First-principles data

1. orthorhombic Dy1 Mn1 Si1 (space group Pnma, no. 62), (101) slab, non-spin-polarized: r2SCAN WF 2.75 eV
2. hexagonal Ba1 Cu1 (space group P6_3/mmc, no. 194), (0001) slab: r2SCAN WF 2.47 eV [expt.: Ba1 Cu1 (P63/mmc): work function = 2.5 eV]
3. tetragonal Ac1 Si1 Zn1 (space group I4_1md, no. 109), (110) slab: r2SCAN WF 3.17 eV
4. trigonal C3 Nb2 Pb2 Zr2 (space group P-3m1, no. 164), (0001) slab: r2SCAN+rVV10 WF 4.72 eV
5. NiAs-type IrTe, (11-20) slab: PBE WF 4.37 eV
6. tetragonal Cu2 K1 S2 (space group I4/mmm, no. 139), (001) slab: PBE WF 2.04 eV
7. NiAs-type PtPb, (10-10) slab: r2SCAN+rVV10 WF 4.17 eV
8. CsCl-type YIn, (211) slab: PBE WF 3.32 eV
9. Ni2Si (space group I4/mmm), (110) surface, no spin: PBE WF 4.86 eV [expt.: Ni2Si (Pnma): work function = 4.9 eV]
10. orthorhombic Ba2 Rh1 (space group Cmcm, no. 63), (110) slab: PBE WF 2.35 eV
11. BaPt2Al2 (space group I4/mmm), (001) surface: r2SCAN WF 1.82 eV
12. CaRhSi (space group P213), (110) surface: r2SCAN WF 2.41 eV
13. β-thorium diarsenide, (110) slab: r2SCAN WF 3.63 eV
14. AcGaGe (space group P-6m2), (11-20) surface: r2SCAN WF 3.45 eV
15. tungsten aluminium boride MAB phase, (170) slab: r2SCAN WF 4.43 eV
16. hP16-tungsten triboride, (10-10) slab: r2SCAN WF 5.79 eV